Compound  Space group  System  experimental value  Theory  Remark  Top optical phonon [cm⁻¹]
Mg5Zn2O7  C2/m  -  -  GGA-PBE  without LO-TO splitting  578
RhCd2  P4/mmm  +0.8% biaxial strain in the (001) plane  -  GGA-PBEsol  without LO-TO splitting  224
Ga2Al2AsSb3  R3m  -  -  PET-OMat-S (machine-learned potential)  without LO-TO splitting  322
RbNaHI  P4mm  -  -  GGA-PBE  without LO-TO splitting  749
zinc-blende SiGe  -  -  Si0.5Ge0.5 (diamond-type random alloy, Fd-3m): highest zone-centre phonon 490 cm⁻¹ (film, 300 K, Raman scattering)  LDA  without LO-TO splitting  412
anatase (titanium dioxide)  -  +4.5% shear strain between [100] and [001]  unstrained TiO2 (anatase, I41/amd): highest zone-centre phonon 639 cm⁻¹ (powder, Raman)  rigid-ion Morse (force field)  without LO-TO splitting  781
PtCo3CuAl3  P4mm  -  -  PET-OMat-S (machine-learned potential)  without LO-TO splitting  382
magnesium iodide (MgI2)  R-3m  -2.4% biaxial strain in the (0001) plane, other dimensions held  -  vdW-DF  without LO-TO splitting  280
LiCoSc2  Fm-3m  on the lattice of LiRhSc2  -  SevenNet-0 (machine-learned potential)  without LO-TO splitting  354
Bi2VPO8  I-4  -  -  PET-OMAD-S (machine-learned potential)  without LO-TO splitting  909
W2IrNi  Pmmm  -  -  SevenNet-l3i5 (machine-learned potential)  doubtful: it relaxed to a cell whose proportions differ from the given one's by over 8%; without LO-TO splitting  212
ScCu2GaO4  P-3m1  -  -  r²SCAN  without LO-TO splitting  753
Ta2ZnPb  Pmmm  -  -  GGA-PBE  without LO-TO splitting  177
CsHg4As3  P4/mmm  on the lattice of CsCd4As3  -  GGA-PBE  without LO-TO splitting  146
RuIr  P-6m2  -  -  SevenNet-l3i5 (machine-learned potential)  without LO-TO splitting  196
NaLiNb2Se6  R32  -  -  SevenNet-0 (machine-learned potential)  without LO-TO splitting  252
tungsten ditelluride (WTe2)  -  nanosheet, +0.8% biaxial strain in its plane  -  Stillinger-Weber (force field)  without LO-TO splitting  264
defect chalcopyrite zinc indium selenide  -  +0.75% biaxial strain in the (001) plane  -  r²SCAN  without LO-TO splitting  212
ScGa2AlN4  Pm  -  -  PET-OMAD-S+D3(BJ) (machine-learned potential)  without LO-TO splitting  749
SnMgS2  I4mm  -  -  PBE+D3(BJ)  without LO-TO splitting  337
boron nitride (BN)  -  nanosheet, +1% biaxial strain in its plane  -  non-SCC DFTB+LJ (tight binding)  without LO-TO splitting  1336
GaAlSb2  P3m1  +2% biaxial strain in the (11-20) plane  -  MACE-MPA-0 (machine-learned potential)  without LO-TO splitting  269
WSiC2  P3m1  -  -  PET-OMat-S (machine-learned potential)  without LO-TO splitting  786
Sc2GaAlSe6  R3  -  -  GGA-PBEsol  without LO-TO splitting  321